First-principles data

## Ta5Mn4Co (space group P4/mmm, tetragonal)
OFR2 results
D(E) averaged from about 0.2 eV below to about 0.2 eV above E_F: 0.315 states/eV per atom
spin polarization around the Fermi energy: 30.55 %
maximum local spin moment: 1.397 μ_B

## In3Ga4P3Sb4 (space group R3m, rhombohedral)
hybrid DFT (HSE06) results
calculated band gap: 0.00 eV

## ordered Zn4Al0.5Ga0.5 (space group C2/m, monoclinic), (001) in-plane biaxial strain of -0.5%
DFT-LDA results
D(E) averaged from about 0.2 eV below to about 0.2 eV above E_F: 0.291 states/eV per atom

## Ti2MoNi (space group Fm-3m, cubic)
DFT-LDA results
D(E) averaged from about 0.2 eV below to about 0.2 eV above E_F: 0.543 states/eV per atom
Fermi velocity averaged over the Fermi surface: 3.285 10⁵ m/s

## C10H10Au2Cl2N2S2 (space group P-1)
HSE06+D3 results
remark: doubtful
direction-averaged hole mass m_h (harmonic mean): 5.773 m0

## Cr3AgS8 (space group C2/m, monoclinic)
DFT-LDA results
total magnetic moment per atom: 0.24 μ_B/atom

## Na2SeO4 (sodium selenate) (space group Cmcm, orthorhombic), ε = +1.5% along [010], all other strain components zero
DFT (PBEsol) results
m_e*: 0.55 m0

## HfTa2Pt2S10 (space group C2/m, monoclinic), at a pressure of 3 GPa
rev-vdW-DF2 results
reflectance R at λ = 589 nm: 38.67 %
n(589 nm): 3.218
imaginary part of the refractive index at 589 nm: 1.788
n(193 nm): 2.222
imaginary part of the refractive index at 193 nm: 1.655

## FeGa (space group Pm-3m)
WC results
total magnetic moment per atom: 0.37 μ_B/atom

## TaMoSi2C4 (space group P3m1, trigonal), ordered, space group P3m1, 40% unlike pairs
RPA@r²SCAN results
relative energy taking the P3m1 atomic ordering with 20% unlike-species pairs as zero: 112.1 meV/atom

## NbC (niobium monocarbide) (space group P-6m2, hexagonal)
DFT (PBEsol) results
bulk modulus: 287 GPa
lab value: NbC (Fm-3m): bulk modulus = 300 GPa (room-temperature experiment of Brown et al. 1966)

## AgVO3 (silver metavanadate) (space group R-3, rhombohedral)
DFT (r2SCAN) results
formation enthalpy: -1.86 eV per atom

## Ca2MnBiO6 (space group C2/m), -0.8% uniaxial strain along [010]
DFT (r2SCAN) results
total magnetic moment per atom: 0.32 μ_B/atom

## TiTaFePt (space group F-43m)
DFT (PBEsol) results
mean atomic volume: 14.9 A^3/atom

## AgSeO2F (space group P2_1/m, monoclinic), at the lattice parameters of NaSeO2F
M06-SX results
calculated band gap: 4.37 eV

## CSe2 (carbon diselenide) (space group P4_2/mnm, tetragonal), initialized in the P42/mnm phase
r²SCAN+rVV10 results
mean atomic volume: 29.9 A^3/atom

## CsHI2 (space group I4/mcm, tetragonal), [100] axis strained uniaxially by -1%
r²SCAN+SOC results
direction-averaged hole mass m_h (harmonic mean): 0.805 m0
elastic strain energy: 0.139 meV/atom
σ_uniaxial (tensile > 0): -0.104 GPa

## WAg2Ni2 (space group C2/m, monoclinic), (001) in-plane biaxial strain of -3%
DFT (PBEsol) results
mean atomic volume: 13.8 A^3/atom

## Al7P2As3N2 (space group R3m, rhombohedral)
MS0 results
remark: doubtful: it includes the strain energy of another functional's geometry
formation enthalpy: -0.61 eV per atom

## Ni2AuIn4 (space group R-3m, rhombohedral)
DFT (PBEsol) results
mean atomic volume: 19.3 A^3/atom

## ordered Mo1.5W1.5Si (space group R32, rhombohedral), (0001) in-plane biaxial strain of -1%
vdW-DF3-opt2 results
remark: doubtful
D(E) averaged from about 0.2 eV below to about 0.2 eV above E_F: 0.454 states/eV per atom

## Au2AgIn2Sn (space group R3m), -2.4% biaxial strain in the (0001) plane
DFT (r2SCAN) results
remark: doubtful
elastic strain energy: 7.046 meV/atom

## Mg5PrY2 (space group I4/mmm, tetragonal)
SOGGA results
D(E) averaged from about 0.2 eV below to about 0.2 eV above E_F: 2.514 states/eV per atom
spin polarization around the Fermi energy: 67.92 %
maximum local spin moment: 2.082 μ_B

## TaCo2 (space group C2/m, monoclinic)
WC results
D(E) averaged from about 0.2 eV below to about 0.2 eV above E_F: 0.835 states/eV per atom
spin polarization around the Fermi energy: -14.38 %
maximum local spin moment: 0.254 μ_B

## WTa3S7Te (space group Pm)
r²SCAN+rVV10 results
D(E) averaged from about 0.4 eV below to about 0.4 eV above E_F: 0.494 states/eV per atom

## SnBiS (space group C2/m, monoclinic)
revTPSS results
D(E) averaged from about 0.2 eV below to about 0.2 eV above E_F: 0.233 states/eV per atom

## InAl3AsPSb2 (space group I212121)
hybrid DFT (HSE06) results
calculated direct band gap: 1.649 eV

## K2NbVS4 (space group P-6m2)
SevenNet-0 (machine-learned potential) results
stiffness matrix element C44: 30.57 GPa
Voigt-Reuss-Hill Poisson ratio ν_VRH: 0.255
polycrystalline P-wave velocity: 5.308 km s⁻¹
transverse wave speed c_T in a polycrystalline solid: 3.043 km s⁻¹
elastic Debye temperature θ_D: 369.8 K

## ordered Cu4Sn0.5Ge0.5 (space group P422, tetragonal), [110] axis strained uniaxially by +0.5%
r²SCAN+SOC results
D(E) averaged from about 0.2 eV below to about 0.2 eV above E_F: 0.235 states/eV per atom
elastic strain energy: 0.115 meV/atom
σ_uniaxial (tensile > 0): 0.568 GPa

## TiZn2Al5 (space group C2/m, monoclinic), (010) in-plane biaxial strain of +1%
hybrid DFT (HSE06) results
D(E) averaged from about 0.2 eV below to about 0.2 eV above E_F: 0.247 states/eV per atom
elastic strain energy: 1.762 meV/atom
average of the two in-plane principal stresses (tension taken as positive): 1.742 GPa

## VMnPd6 (space group P4/mmm), at 10 GPa
DFT (PBEsol) results
D(E) averaged from about 0.2 eV below to about 0.2 eV above E_F: 0.634 states/eV per atom
spin polarization around the Fermi energy: 36.76 %
Hill shear modulus: 99.88 GPa
VRH-averaged elastic modulus E: 264.4 GPa
stiffness matrix element C11: 326.5 GPa
stiffness matrix element C12: 214.5 GPa

## Zr3Co2Ga3 (space group P-62m, hexagonal)
optPBE-vdW results
calculated band gap: 0.00 eV